{"formula": "ordered In0.25Ga0.75Sb0.25P0.75", "sg": "R3m, rhombohedral", "xc": "WC", "remark": "doubtful: the gap is so narrow that the bands may be inverted", "CBM effective mass [m0]": 0.07}
{"formula": "rhombohedral tungsten disulphide", "xc": "PBE0@PBE", "computed minimum direct band gap [eV]": 3.095, "measured": "smallest direct gap 2.06 eV (3R, 77 K, A exciton transition energy, exciton binding not added)"}
{"formula": "gray tin (elemental tin)", "xc": "GFN1-xTB (tight binding)", "shear modulus (VRH average) [GPa]": 16.85, "modulus of elasticity (Hill average) [GPa]": 46.13, "elastic constant C11 [GPa]": 74.50, "elastic constant C12 [GPa]": 50.94, "elastic constant C44 [GPa]": 21.41, "VRH Poisson's ratio": 0.369, "measured": "C11 69 GPa (inelastic neutron scattering), C12 29 GPa (diamond), C44 36.2 GPa (gray tin, 300 K); Sn (I41/amd): Young's modulus 55 GPa (polycrystal, rolled), Poisson's ratio 0.33 (293 K, annealed); Sn (body-centred tetragonal, I41/amd): shear modulus 19 GPa"}
{"formula": "beta-LiAl", "sg": "Fd-3m", "case": "Cu substituting for Li, 1 in 16", "xc": "PET-MAD-S 1.6 (machine-learned potential)", "energy of substitution [eV]": 0.67}
{"formula": "ordered Mg0.25Cd0.25Zn0.5S", "sg": "R3m, rhombohedral", "case": "(11-20) facet, 3.9 Å thick", "xc": "DFT (PBEsol)", "average distance from each atom to its closest neighbor [Å]": 2.285, "film thickness measured between the outermost atomic centers [Å]": 2.636, "shortest interatomic distance [Å]": 2.243}
{"formula": "rutile stannic oxide", "case": "(110) facet, 13.5 Å thick", "xc": "DFT-LDA", "remark": "doubtful: it includes the strain energy of another functional's geometry", "surface energy σ [J/m²]": 1.40}
{"formula": "wurtzite cadmium(II) sulfide", "sg": "P63mc, hexagonal", "case": "(11-20) facet, 4.1 Å thick", "xc": "DFT (PBEsol)", "ionization potential (IP) [eV]": 6.14, "measured": "CdS (P63mc): ionisation energy 7.26 eV (photoemission)"}
{"formula": "Sc2AlN3", "sg": "P-3m1, trigonal", "case": "(10-10) facet, 10.8 Å thick", "xc": "DFT-LDA", "ionization potential (IP) [eV]": 4.07}
{"formula": "RhCo", "sg": "P-6m2", "case": "(11-20) surface, 4.0 Å film", "xc": "RPBE", "computed energy gap [eV]": 0.00}
{"formula": "ScAg2", "sg": "I4/mmm, tetragonal", "case": "(100) facet, 3.6 Å thick", "xc": "DFT (PBE)", "surface energy σ [J/m²]": 1.31}
{"formula": "ordered AgAsS1.5Te1.5", "sg": "Cm, monoclinic", "xc": "DFT-LDA", "computed energy gap [eV]": 0.00}
{"formula": "bismuth(III) telluride", "sg": "R-3m, rhombohedral", "case": "2D sheet, 1-layer slab", "xc": "DFT-LDA", "computed energy gap [eV]": 1.02, "measured": "Bi2Te3 (R-3m): band gap 0.1 eV (film, 2 layers, Scanning tunnelling spectroscopy)"}